Computed values

* SnSeS (space group P1), sheet, 2 layers: r2SCAN+D3(BJ) computed energy band gap 1.30 eV; vs lab value: SnSeS (alloy, P-3m1): band gap = 1.59 eV (nanostructure, diffuse reflectance)
* InGaSe2 (space group No. 160), I substituting for Se (next to 3 Ga), (0001) biaxial strain ε∥ = +2% (ordered-cell indexing), 1 of 14 sublattice sites: PBE+D3(BJ) energy of substitution 0.93 eV
* Al2Se3 (space group No. 9), As substituting for Se (site 1 of 3), substituted fraction x = 1/18: GGA-PBEsol cell spin magnetic moment 1 μ_B, maximum local spin moment 0.323 μ_B
* Bi3GaO6 (space group No. 146): PBE+D3(BJ) (remark: doubtful) direction-averaged hole mass mh (harmonic mean) 1.117 m_0
* Rb2SnBr3Cl3 (space group Fmm2), neutral Cl interstitial, 36-atom cell: HSE computed energy separation between the highest filled and lowest empty states 1.621 eV, cell spin magnetic moment 1 μ_B, maximum local spin moment 0.507 μ_B
* FeMnSSe (space group R3m): LDA density of states N(E) averaged over approximately EF ± 0.2 eV 0.645 states/eV per atom, mean Fermi speed 2.795 10⁵ m/s, near-EF spin polarization 21.96 %, maximum local spin moment 3.249 μ_B
* Ge4Se3S (space group No. 6): PET-OMAD-S (machine-learned potential) (remark: doubtful: it includes the strain energy of another functional's geometry) formation energy -0.24 eV per atom
* hcp Co(0001) slab (space group No. 194), slab thickness = 5.9 Å: LDA density of states N(E) averaged over approximately EF ± 0.2 eV 1.206 states/eV per atom, near-EF spin polarization -69.49 %, maximum local spin moment 1.632 μ_B
* α-quartz SiO2 (space group P3121), (0001) surface, 9.2 Å film: PBE0@PBE computed minimum direct energy gap 6.309 eV; vs lab value: bulk SiO2 (P42/mnm): optical gap = 8.75 eV (single crystal, 290 K, optical absorption threshold)
* PbCdSSe (space group P63mc), (10-10) surface, 10.7 Å film: GGA-PBE ionization potential (IP) 5.35 eV
* GeSiN2O(0 1 0) slab (space group No. 8), slab thickness = 4.5 Å: GGA-PBE computed energy band gap 0.67 eV
* MnZnS2(11-20) slab (space group No. 156), slab thickness = 3.8 Å: LDA (remark: not the ground state) magnetic moment 1.25 μB/atom